Computed values

We ran r2SCAN+rVV10 on magnesium zinc hafnium oxide (MgZnHf2O6) (space group R3, No. 146) and found that its bulk modulus K is 171 GPa.
In experiments on Cu2FeSnS4 (I-42m), the formation enthalpy is -417.3 kJ/mol (298.15 K, calorimetry of reaction from binary sulfides). We ran LDA on Cu2FeSnS4 (space group I-42m) and found that its heat of formation is -0.5 eV atom⁻¹.
When VW2 intermetallic (space group Fmmm, No. 69) (+1.6% biaxial strain in the (001) plane) is calculated with MACE-MPA-0 (machine-learned potential), the strain-induced change in total energy is 11.63 meV atom⁻¹ and the average of the two in-plane principal stresses (tension taken as positive) is 7.358 GPa.
We ran PBEsol on TiAlRu2 intermetallic (space group P4/mmm, No. 123) and found that its heat of formation is -0.7 eV atom⁻¹.
When unstrained TaNO (P21/c) is measured, the highest zone-centre phonon is 835 cm⁻¹ (powder, Raman at ambient conditions). We ran CHGNet 0.3.0 (machine-learned potential) on beta-TaNO (space group P21/c) (-1.2% uniaxial strain along [001]) (remark: without LO-TO splitting) and found that its highest-frequency Γ mode without LO–TO splitting is 701 cm-1.
When AuZn3 intermetallic (space group Pm-3m, No. 221) (on the lattice of AuCu3) is calculated with AM05, the ⟨v_F⟩ is 13.56 10⁵ m/s.
We ran PBEsol on rubidium gallium oxide (Rb3GaO3) (space group C2/m, No. 12) (on the lattice of K3GaO3) and found that its average nearest-neighbor distance is 2.188 Å and its average distance from the Rb site to its first coordination shell is 2.808 Å.
We ran PBEsol on RbLuAsI (space group R3m, No. 160) (at 1 GPa) and found that its lattice constant a is 4.221 Å, its c-axis length is 24.75 Å, its ρ is 6.029 g/cc, its average nearest-neighbor distance is 2.992 Å, its minimum first-shell distance around Lu is 2.711 Å and its longest Lu–neighbour distance in the first coordination sphere is 2.711 Å.
We ran PBE on TaSi4C5 (space group P3m1, No. 156) and found that its ρ is 5.165 g/cc, its average nearest-neighbor distance is 1.925 Å, its lattice constant a is 3.157 Å, its c-axis length is 13.16 Å and its mean distance d_avg of the 4 nearest atoms from the Ta site is 2.073 Å.
When YScSi2O7 (space group C2/m, No. 12) (C2 order with 67% unlike pairs) is calculated with PBEsol, the maximum zone-centre phonon frequency ω_max of the modelled cell is 1067 cm-1 and the relative energy vs. the C2 ordering with 100% heteroatomic pairs is 0.797 meV atom⁻¹.
When Zn5S2SeTe2 (space group Imm2) is calculated with MACE-MPA-0 (machine-learned potential), the volume per atom is 25 Å^3/atom.
When tantalum silicide (Ta2Si) (space group I4/mcm, No. 140) (+2% biaxial strain in the (100) plane) is calculated with PBEsol, the total DOS at the Fermi energy is 0.512 states/eV per atom.
When potassium manganese oxide (K14Mn2O9) (space group P-3, No. 147) is calculated with PBE+U, the highest spin moment of any atom is 4.530 μ_B.
When lanthanum niobium oxide (LaNbO4) (space group P-4m2, No. 115) is calculated with PBE (remark: doubtful: it includes the strain energy of another functional's geometry), the heat of formation is -2.7 eV atom⁻¹.
We ran PBEsol on calcium tin hydride (CaSnH4) (space group P-6m2, No. 187) (remark: doubtful: it includes the strain energy of another functional's geometry) and found that its heat of formation is -0.1 eV atom⁻¹.
We ran PBE on SnSi2O6 (space group C2, No. 5) and found that its volume per atom is 15 Å^3/atom.